Simulation summary

At the r²SCAN+SOC level, BiSrBaI (R3m, No. 160) shows a hole mass (harmonic mean over directions) of 0.399 m_e.

At the DFT-PBEsol level, Ga<sub>2</sub>MgGeN<sub>4</sub> (I-42m, No. 121) shows a hole mass (harmonic mean over directions) of 0.490 m_e, a shear modulus (Hill average) of 93.87 GPa, a Young's modulus (Hill average) of 238.7 GPa, an elastic constant C11 of 253.6 GPa and an elastic constant C12 of 129.3 GPa.

At the BLYP level, ZrPt2O6 (P-31m) (remark: doubtful) shows a hole mass (harmonic mean over directions) of 2.317 m_e.

At the optPBE-vdW level, AlCuO<sub>2</sub> (Pna2<sub>1</sub>, No. 33) (remark: doubtful) shows a hole mass (harmonic mean over directions) of 5.905 m_e. In experiments on AlCuO2 (delafossite 3R, R-3m), the hole mass is 0.9 m_e (single crystal, in the basal plane, 300 K, ARPES).

According to r²SCAN+D3(BJ)-ATM, Mg2LiCuV2O8 (Amm2) (remark: doubtful) has a hole mass (harmonic mean over directions) of 2.783 m_e.

According to DFT-HSE06, BiCdBaK<sub>2</sub>Sb (I2<sub>1</sub>2<sub>1</sub>2<sub>1</sub>, No. 24) (remark: doubtful) has a hole mass (harmonic mean over directions) of 1.562 m_e.

At the DFT-PBEsol level, ZnSnS<sub>2</sub> (C2, No. 5) shows a hole mass (harmonic mean over directions) of 0.479 m_e, a shear modulus (Hill average) of 21.21 GPa, a Young's modulus (Hill average) of 55.74 GPa, a Poisson's ratio (Hill average) of 0.314 and a longitudinal speed of sound in a polycrystal of 4.094 km/s.

According to GLLB-SC, AuF (I4<sub>1</sub>/amd, No. 141) has a hole mass (harmonic mean over directions) of 0.594 m_e.